First-principles data

We ran PBEsol on the (10-10) Ta2NbC3 surface (space group P-3m1) (10.9 Å thick layer) and found that its vacuum work function is 4.25 eV.

When the (110) surface of Hf5CN4 (space group I4/m) (10.2 Å film) is calculated with PBE, the vacuum work function is 2.74 eV.

When the (001) surface of SrSi2 (space group P4132) (8.2 Å film) is calculated with AM05, the vacuum work function is 3.15 eV.

When the (100) ZrTiN surface (space group Cmmm) (10.4 Å thick layer) is calculated with r2SCAN+SOC, the vacuum work function is 3.62 eV.

When the (110) surface of Cs2Ni3Se4 (space group Fmmm) (10.8 Å film) is calculated with PBE, the vacuum work function is 3.58 eV.

When the (010) C54 titanium digermanide surface (space group Fddd) (10.8 Å thick layer) is calculated with PBE, the vacuum work function is 4.54 eV.

When the (100) tetragonal rutile vanadium dioxide surface (6.8 Å thick layer) is calculated with PBEsol, the vacuum work function is 5.71 eV. In the lab, VO2 (P21/c) shows a work function of 4.81 eV.

We ran PW91 on the (100) Ti2WSi6 surface (space group C2/m) (8.1 Å thick layer) and found that its vacuum work function is 4.22 eV.

We ran PBEsol on the (10-10) Ti3CN2 surface (space group P-3m1) (5.2 Å thick layer) and found that its vacuum work function is 3.81 eV.

We ran r²SCAN on the (11-20) surface of AgCu2 (space group P-3m1) (4.0 Å film) and found that its vacuum work function is 4.32 eV.

We ran LDA on the (111) fluorite-type cobalt disilicide surface (15.3 Å thick layer) and found that its vacuum work function is 5.29 eV. When CoSi2 (Fm-3m) is measured, the work function is 4.77 eV (photoemission in ultrahigh vacuum).

When the (010) Ti2PtNiSi2 surface (space group P2_1/m) (5.6 Å thick layer) is calculated with PBE, the vacuum work function is 4.50 eV.

We ran PBE on the (110) zirconium disilicide surface (space group Fddd) (6.6 Å thick layer) and found that its vacuum work function is 3.88 eV. As measured, ZrSi2 (Cmcm) has a work function of 3.95 eV.

We ran optB88-vdW on a (110)-cut slab of scandium monosulfide (t ≈ 11 Å, outermost Sc atoms replaced with In) and found that its vacuum work function is 3.64 eV.

We ran r²SCAN on a (001)-cut slab of CoAl2 (approximately 8 Å thick) (remark: doubtful) and found that its vacuum work function is 3.24 eV.

We ran r2SCAN+D3(BJ) on the (0001) hcp silver surface (9.5 Å thick layer) and found that its vacuum work function is 4.46 eV. When Ag (Fm-3m) is measured, the work function is 4.52 eV.